With HSE06, we obtain for Rb2LiAlF6 (P-3m1, No. 164) a theoretical widest band gap in the vicinity of the Fermi level of 9.426 eV and a theoretical energy separation between the highest filled and lowest empty states of 9.426 eV.
Calculations on a neutral Al-on-In antisite (site 5 of 5) in In5AlP5As (Pm) (24-atom cell) with GW (G₀W₀@PBE) yield a theoretical widest band gap in the vicinity of the Fermi level of 1.324 eV and a theoretical energy separation between the highest filled and lowest empty states of 1.324 eV.
Calculations on BaCuN (P-1) with HSE06 yield a theoretical widest band gap in the vicinity of the Fermi level of 0.674 eV and a theoretical energy separation between the highest filled and lowest empty states of 0.674 eV.
With HISS, we obtain for a Fe_Cu center (site 2 of 2) in enargite-type copper selenophosphate (1 in 12) a theoretical widest band gap in the vicinity of the Fermi level of 1.566 eV, a theoretical energy separation between the highest filled and lowest empty states of 1.566 eV, a net magnetic moment of the simulation cell (spin only) of 3 Bohr magnetons and a largest local magnetic moment (spin contribution) of 2.851 Bohr magnetons. When undoped Cu3PSe4 (Pmn21) is measured, the band gap is 1.35 eV (optical band gap).
With HSE06, we obtain for a Hg_Na center in KNa2VO4 (I-42m, No. 121) (1 in 8) a theoretical widest band gap in the vicinity of the Fermi level of 2.096 eV, a theoretical energy separation between the highest filled and lowest empty states of 1.120 eV, a net magnetic moment of the simulation cell (spin only) of 1 Bohr magnetons and a largest local magnetic moment (spin contribution) of 0.282 Bohr magnetons.
With HSE06, we obtain for Cd3Hg2ZnS6 (P3m1, No. 156) a theoretical widest band gap in the vicinity of the Fermi level of 1.298 eV and a theoretical energy separation between the highest filled and lowest empty states of 1.298 eV.
Calculations on Li7TaO6 (R3, No. 146) with HSE06 yield a theoretical widest band gap in the vicinity of the Fermi level of 6.131 eV and a theoretical energy separation between the highest filled and lowest empty states of 6.131 eV.
Calculations on a v_Hg× center (site 2 of 3) in Hg3Zn2Se5 (Cm, No. 8) (30-atom cell) with HSE06 yield a theoretical widest band gap in the vicinity of the Fermi level of 0.859 eV and a theoretical energy separation between the highest filled and lowest empty states of 0.000 eV.
With HISS, we obtain for Mg2Zn6S2Te5I (Cm) (middle pair) (remark: doubtful) a theoretical widest band gap in the vicinity of the Fermi level of 1.956 eV.
Calculations on a Ti_Nb center in K3Ta2NbO9 (Cmmm, No. 65) (1 in 4) with HSE06 yield a theoretical widest band gap in the vicinity of the Fermi level of 3.136 eV, a theoretical energy separation between the highest filled and lowest empty states of 0.000 eV, a net magnetic moment of the simulation cell (spin only) of 1 Bohr magnetons and a largest local magnetic moment (spin contribution) of 0.046 Bohr magnetons.
Calculations on As substituting for S (next to 4 Bi) in SrBi2S4 (Cmcm) (12.5% As) with r2SCAN (remark: doubtful) yield a theoretical widest band gap in the vicinity of the Fermi level of 0.285 eV.
With HSE06, we obtain for a P_Se center in Be3ZnS3Se (R3m, No. 160) (1 in 4) a theoretical widest band gap in the vicinity of the Fermi level of 1.773 eV and a theoretical energy separation between the highest filled and lowest empty states of 0.000 eV.